DFT results

Crystal & Space group & System & measured & Theory & Electron affinity χ [eV] \\
\hline
α-germanium selenide & No. 62 & two-dimensional structure, 4-layer stack & GeSe (Pnma): electron affinity = 4.27 eV (ionisation energy less the band gap) & r2SCAN+rVV10 & 3.73 \\
(11$\bar{2}$0) rhombohedral GaAlNAs surface & No. 160 & d$_{slab}$ = 3.5 Å & - & GGA-PBE & 3.10 \\